Computed values

## WOCl4 (I4)
vdW-DF2 results
formation energy: -1.50 eV per atom
experiment: formation enthalpy -671.1 kJ/mol, or -1.159 eV/atom (298.15 K)

## Zn₂GeO₄ (R-3, #148)
DFT (LDA) results
computed least direct gap: 2.18 eV
experiment: band gap 4.68 eV

## NbN (Fm-3m, #225)
BEEF-vdW results
lattice constant a: 4.429 Å
experiment: a = 4.39 Å (cubic, 298 K)

## Sr(NO₃)₂ (Pa-3, #205)
PBE+D3 results
isotropic shear modulus: 12.1 GPa
isotropic Young's modulus: 32.4 GPa
isotropic Poisson's ratio: 0.337
elastic constant C11: 43.1 GPa
elastic constant C12: 28.2 GPa
elastic constant C13: 28.2 GPa
experiment: shear modulus 13.8 GPa (298 K, Hill average of single-crystal elastic constants), Young's modulus 30.9 GPa (293 K, Hill average of single-crystal elastic constants), Poisson's ratio 0.302 (298 K, Hill average of single-crystal elastic constants), C11 42.55 GPa (293 K, ultrasonic), C12 29.21 GPa (293 K, ultrasonic)

## Cu₃PS₄ (Pmn2₁, #31)
r²SCANh results
lattice constant a: 7.236 Å
lattice constant b: 6.296 Å
lattice constant c: 6.043 Å
experiment: a = 7.282, b = 6.339, c = 6.075 Å (diffraction, on the paper's own axes)

## skutterudite RhAs₃
BLYP results
bulk modulus: 95 GPa
experiment: bulk modulus 130 GPa (skutterudite)

## ZnWO4 (P2/c)
vdW-DF3-opt2 results
isotropic shear modulus: 53.9 GPa
isotropic Young's modulus: 145 GPa
isotropic Poisson's ratio: 0.342
elastic constant C11: 224 GPa
elastic constant C12: 108 GPa
elastic constant C13: 118 GPa

## wurtzite-stannite Li₂CdGeS₄, with r2SCAN cell and atomic positions
HSE06 with spin-orbit coupling results
computed least direct gap: 3.45 eV
experiment: band gap 3.1 eV (powder, diffuse reflectance)